{"compound": "Ti₂InP", "space_group": "P6₃/mmc", "method": "r²SCAN", "density [g/cm³]": 5.53, "energy above competing phases [meV/atom]": 96, "cohesive energy [eV/atom]": 4.59, "states at Fermi level [per eV per atom]": 0.41}
{"compound": "Sr₃Nb₃Mo₄S₁₄F₃", "space_group": "P6̄", "system": "temperature: 300", "method": "Boltzmann equation in PET-MAD, on a structure that the potential relaxed and DFT didn't", "share of the lattice thermal conductivity that is tunnelling between modes at 300 K by the Boltzmann equation in a learned potential [%]": 9.35, "share of the heat-carrying phonons' scattering that is by four-phonon collisions at 300 K by the Boltzmann equation in a learned potential [%]": 18.2, "free path beyond which half of the heat is carried at 300 K by the Boltzmann equation in a learned potential [nm]": 16.3, "lattice thermal conductivity along a at 300 K by the Boltzmann equation in a learned potential [W/(m K)]": 4.02, "lattice thermal conductivity along b at 300 K by the Boltzmann equation in a learned potential [W/(m K)]": 4.02, "lattice thermal conductivity along c at 300 K by the Boltzmann equation in a learned potential [W/(m K)]": 0.46}
{"compound": "Ba₃O₂Te", "space_group": "Pmmn", "method": "r2SCAN+rVV10", "calculated band gap [eV]": 1.61}
{"compound": "ScTi2Co2Sb3", "space_group": "Pmn21", "system": "temperature: 600, bands: hse06, doping: 21", "method": "Boltzmann transport in two models of scattering (r2SCAN's bands fitted to HSE06's, with spin-orbit coupling)", "two-signed Seebeck coefficient at 600 K [μV/K]": 0.0}
{"compound": "potassium osmate", "space_group": "Pbam", "method": "r2SCAN+rVV10", "magnetic moment [μB/atom]": 0.00}
{"compound": "actinium oxide", "space_group": "Cmcm", "system": "(113) slab", "method": "r²SCAN", "surface energy [J/m2]": 0.79}
{"compound": "(B₃P₄H₁₆)(BF₄)", "space_group": "Cm", "system": "gap: HSE06, wavelength: 589, thickness: 500", "method": "r2SCAN+rVV10 with independent particles and HSE06's gap, at 589 nm", "refractive index at 589 nm, if that lies below the direct gap": 1.69, "birefringence at 589 nm, if that lies below the direct gap": 0.131}
{"compound": "La₃BeTiTe₃S₄", "space_group": "P6₃", "method": "r²SCAN", "magnetic moment [μB/atom]": 0.00}
{"compound": "ScSiSe₃", "space_group": "R3̄", "system": "temperature: 300", "method": "Boltzmann equation in r2SCAN+rVV10", "mean lattice thermal conductivity at 300 K by the Boltzmann equation in r2SCAN [W/(m K)]": 7.85, "lattice thermal conductivity in its worst direction at 300 K by the Boltzmann equation in r2SCAN [W/(m K)]": 1.64, "ratio of the best direction's lattice thermal conductivity to the worst's at 300 K by the Boltzmann equation in r2SCAN": 6.67, "mean width of the phonons, as a share of their frequency, at 300 K by the Boltzmann equation in r2SCAN [%]": 0.91, "share of the lattice thermal conductivity that is tunnelling between modes at 300 K by the Boltzmann equation in r2SCAN [%]": 1.54}
{"compound": "aluminum orthoborate", "space_group": "P2₁/c", "system": "(100) slab", "method": "r²SCAN", "surface energy [J/m2]": 1.01}
{"compound": "In6AsP5", "space_group": "P31m", "system": "(11-20) surface", "method": "r2SCAN+rVV10", "surface energy [J/m2]": 0.73}
{"compound": "KNiO₂", "space_group": "I4̄2d", "method": "r2SCAN+U", "density [g/cm³]": 3.63, "energy above competing phases [meV/atom]": 67}
{"compound": "YMgAl", "space_group": "P6₃/mmc", "system": "(112̄8) slab", "method": "PBEsol", "surface energy [J/m2]": 1.12}
{"compound": "Li₃MgB₆C₆", "space_group": "P3̄1m", "method": "r²SCAN", "volume [Å³/atom]": 8.7}
{"compound": "CdZn2I6", "space_group": "Fdd2", "method": "HSE06", "calculated band gap [eV]": 4.03}
{"compound": "YMoN3", "space_group": "C2/c", "method": "r²SCAN", "shear modulus [GPa]": 43, "Young's modulus [GPa]": 105}
{"compound": "nickel stannate", "space_group": "R3̄", "method": "r2SCAN+U", "density [g/cm³]": 6.71, "energy above competing phases [meV/atom]": 52}
{"compound": "Rb₂CdZn₄As₄", "space_group": "Cmcm", "method": "r²SCAN", "bulk modulus [GPa]": 49}
{"compound": "AlNb3O6", "space_group": "P6322", "method": "G0W0 with spin-orbit coupling", "calculated band gap [eV]": 2.08}
{"compound": "LiNd₂O₃", "space_group": "Immm", "method": "r²SCAN", "density [g/cm³]": 7.08, "energy above competing phases [meV/atom]": 0, "states at Fermi level [per eV per atom]": 0.19}
{"compound": "MgCo₆Si₆", "space_group": "P6/mmm", "system": "(112̄2) slab, no spin", "method": "r²SCAN", "work function [eV]": 4.39}
{"compound": "Sn₂As", "space_group": "P3̄m1", "method": "G0W0 from r2SCAN", "lifetime of electrons at 2 eV by G0W0 [fs]": 9.2, "inelastic mean free path of electrons at 2 eV by G0W0 [nm]": 14.3, "inelastic mean free path of electrons at 5 eV by G0W0 [nm]": 3.6, "lifetime of holes at 2 eV by G0W0 [fs]": 9.4, "inelastic mean free path of holes at 2 eV by G0W0 [nm]": 8.0}
{"compound": "YSc2O4", "space_group": "Cmcm", "system": "(001) surface", "method": "r²SCAN", "surface energy [J/m2]": 1.39}
{"compound": "MgCdTe4", "space_group": "R-3", "system": "temperature: 900, bands: hse06, carriers: electrons, doping: 19", "method": "perturbation theory (r2SCAN)", "electronic permittivity, as AMSET was given it": 10.5}
{"compound": "L12 FeNi₃", "space_group": "Pm3̄m", "lab value": "volume = 11.14 Å³/atom (diffraction)", "method": "r2SCAN, at 300 K with vibrations", "volume at 300 K with vibrations by r2SCAN [Å³ per atom]": 10.97}
{"compound": "GeSbTe", "space_group": "Pnna", "system": "temperature: 600, bands: hse06, carriers: electrons, doping: 19", "method": "phonons at Γ and the response to a field (r2SCAN+rVV10)", "static permittivity, as AMSET was given it": 15.4, "polar phonon's effective energy [meV]": 7}
{"compound": "AlV₃O₆F₂", "space_group": "C2/m", "method": "Boltzmann equation in the hybrid HSE06", "share of the lattice thermal conductivity that is tunnelling between modes at 300 K by the Boltzmann equation in HSE06 [%]": 1.57, "mean width of the phonons, as a share of their frequency, in HSE06 at 300 K [%]": 0.9}
{"compound": "Fe₄CoNi", "space_group": "C2/m", "method": "r²SCAN", "formation energy [eV/atom]": -0.04}
{"compound": "ZrMo2N4", "space_group": "Pnnm", "method": "r²SCAN", "volume [Å³/atom]": 11.4}
{"compound": "BeGeP₂", "space_group": "I4̄2d", "method": "Slack's formula on r2SCAN's elastic constants", "lattice thermal conductivity at 300 K by Slack's formula [W/(m K)]": 30.4}
{"compound": "LaMg₂Bi₂", "space_group": "P3̄m1", "method": "r2SCAN+rVV10", "bulk modulus [GPa]": 47}
{"compound": "AgMgBeAlTe4", "space_group": "I-4", "system": "carriers: holes", "method": "a thermal average over PBEsol's bands (fitted to HSE06's, with spin-orbit coupling)", "holes' conductivity mass on HSE06's bands [mₑ]": 0.634}